indium gallium oxide In2Ga4O9 (space group #165) / DD-RSH-CAM with spin-orbit coupling / calculated Eg 4.86 eV
BeHgGe2As4 (space group #82), start: r²SCAN / GW (G₀W₀@r2SCAN) / calculated Eg 0.82 eV
barium thorium palladium phosphide BaThPd2P2 (space group #194) / DFT-r2SCAN / calculated Eg 0.00 eV
strontium niobium oxide Sr5Nb4O15 (space group #165) / DD-r2SCANH with spin-orbit coupling / calculated Eg 5.22 eV; vs experimental value: band gap 4.04 eV (powder, diffuse reflectance onset)
scandium phosphide ScP5 (space group #11) / optB86b-vdW / calculated Eg 0.22 eV
half-Heusler MgCuSb / DFT-HSE06 / calculated Eg 0.00 eV
ordered Mg0.0625Cd0.9375Se (space group #229) / B3LYP / calculated Eg 0.55 eV
titanium tin oxide TiSn5O12 (space group #65) / DD-RSH-CAM with spin-orbit coupling / calculated Eg 4.61 eV
yttrium silver indium selenide Y15Ag16InSe32 (space group #1) / DFT-HSE06 / calculated Eg 1.55 eV
Zn3BeO4 (space group I-42m) / DFT-HSE06 / calculated Eg 3.37 eV
scandium tantalum oxide ScTaO4 (space group #14) / DFT-HSE06 / calculated Eg 5.46 eV
orthorhombic SrGe2 / G0W0 with spin-orbit coupling / calculated Eg 0.94 eV
ZnIn2SiN4 (space group #121) / DFT-HSE06 / calculated Eg 2.12 eV
Ga16Mo7O42(SO6) (space group #69), start: r²SCAN / GW (G₀W₀@r2SCAN) / calculated Eg 2.22 eV
γ-Sr2GeSe4 / evGW0 / calculated Eg 3.59 eV; vs experimental value: band gap 2.0 eV (optical)
indium gallium oxide InGaO3 (space group #73) / DFT-HSE06 / calculated Eg 3.03 eV; vs experimental value: InGaO3 (β-Ga2O3 type, C2/m): band gap 3.3 eV (approximate)